Calculations on Al2AgCuC2O2Cl8 (P1, triclinic) (-1.5% [010] uniaxial strain) with r²SCAN+D3(BJ) yield a mean atomic volume of 23.5 Å^3/atom.
Calculations on the sodium vanadium hydride Na3VH6 (R-3, rhombohedral) with PET-OMat-S (machine-learned potential) yield a mean atomic volume of 12.0 Å^3/atom.
Calculations on ordered Cd0.5Zn0.5Se0.5Te0.5 (R3m, rhombohedral) (-0.8% equibiaxial strain in (10-10)) with Stillinger-Weber (force field) yield a mean atomic volume of 27.8 Å^3/atom.
Calculations on ordered CuScS0.5Te1.5 (C2, monoclinic) with GGA-PBEsol yield a mean atomic volume of 22.2 Å^3/atom.
With GGA-PBEsol, we obtain for ordered K0.5Rb0.5TlO (Cm, monoclinic) (-1.6% equibiaxial strain in (010)) a mean atomic volume of 23.6 Å^3/atom.
Calculations on AlMg2Hg3Y3La3 (Imm2, orthorhombic) with r²SCAN+SOC yield a mean atomic volume of 27.8 Å^3/atom.
Calculations on the indium lead sulfide In4PbS3 (I4/mmm, tetragonal) with N12 yield a mean atomic volume of 24.0 Å^3/atom.
Calculations on the calcium indium aluminum fluoride CaInAlF6 (P312, trigonal) with HSE yield a mean atomic volume of 17.5 Å^3/atom.
Calculations on the indium gallium aluminum arsenide InGa3Al2As6 (Pmm2, orthorhombic) with PET-OMAD-S+D3(BJ) (machine-learned potential) yield a mean atomic volume of 22.9 Å^3/atom.
Calculations on ZnGa2SeSTe2 (P1) (-3% biaxial strain in the (100) plane) with DFT-LDA yield a mean atomic volume of 24.3 Å^3/atom.
With DFT-LDA, we obtain for the gold niobium fluoride AuNbF6 (Fm-3m, cubic) a mean atomic volume of 19.9 Å^3/atom.
With vdW-DF3-opt1, we obtain for Mo3S3Se2Te (Cm, monoclinic) a mean atomic volume of 19.8 Å^3/atom.
With r²SCAN, we obtain for NaCdSb (P4/nmm) a mean atomic volume of 27.5 Å^3/atom.
With PET-MAD-S 1.6 (machine-learned potential), we obtain for ordered CdS0.25Se0.5Te0.25 (P4mm, tetragonal) a mean atomic volume of 23.9 Å^3/atom.
Calculations on AgCNS (C2/c) with DFT-LDA (remark: doubtful: it relaxed to a cell whose proportions differ from the given one's by over 8%) yield a mean atomic volume of 15.6 Å^3/atom. Experimentally, AgCNS (C2/c) has a volume of 18.00 Å³/atom (293 K, diffraction).
With HSE, we obtain for Hf4PbSiAs6 (I-42m) a mean atomic volume of 19.4 Å^3/atom.
Calculations on the magnesium zirconium oxide MgZr3O (Pm-3m, cubic) with DFT-LDA yield a mean atomic volume of 17.3 Å^3/atom.
Calculations on C11b AlCr2 with SCAN yield a mean atomic volume of 12.2 Å^3/atom.
With r²SCAN, we obtain for SiC (silicon carbide) (Imm2, orthorhombic) a mean atomic volume of 10.9 Å^3/atom. In the lab, SiC (R3m) shows a volume of 10.35 Å³/atom (diffraction).
Calculations on La4Mg3Ga (R-3m) (at 3 GPa) with GGA-PBEsol yield a mean atomic volume of 26.7 Å^3/atom.
With MACE-MPA-0 (machine-learned potential), we obtain for Y2NiGa (P4/mmm) a mean atomic volume of 21.4 Å^3/atom.
With OFR2, we obtain for IrRh3 (Pmmm) a mean atomic volume of 13.7 Å^3/atom.
Calculations on F (fluorine) (C2/m, monoclinic) with r²SCAN+D3(BJ) (remark: doubtful) yield a mean atomic volume of 14.2 Å^3/atom.
Calculations on LaYBi2 (R-3m) with r²SCAN+SOC yield a mean atomic volume of 34.0 Å^3/atom.
With r²SCAN+D4, we obtain for ordered BaSe0.25Te0.75 (Pmmm, orthorhombic) (-0.8% equibiaxial strain in (001)) a mean atomic volume of 41.4 Å^3/atom.
With HSE03, we obtain for HfZrZnIn (P4mm) a mean atomic volume of 20.0 Å^3/atom.
Calculations on Ga4AlSb4As (Imm2) with r²SCAN yield a mean atomic volume of 27.7 Å^3/atom.
Calculations on Li2SnO3 (lithium stannate) (C2/c, monoclinic) with SevenNet-0 (machine-learned potential) yield a mean atomic volume of 12.3 Å^3/atom.
Calculations on ordered AlP0.2Sb0.8 (I-4, tetragonal) (-2.4% equibiaxial strain in (001)) with GGA-PBEsol yield a mean atomic volume of 26.6 Å^3/atom.
Calculations on V3Ru (Pm-3n) with DFT-LDA yield a mean atomic volume of 12.8 Å^3/atom.
With SevenNet-l3i5 (machine-learned potential), we obtain for intermetallic LaAgIn5 (P4/mmm, tetragonal) a mean atomic volume of 26.3 Å^3/atom.
Calculations on the potassium sodium phosphide KNa2P (R3m, rhombohedral) with GGA-PBEsol yield a mean atomic volume of 29.5 Å^3/atom.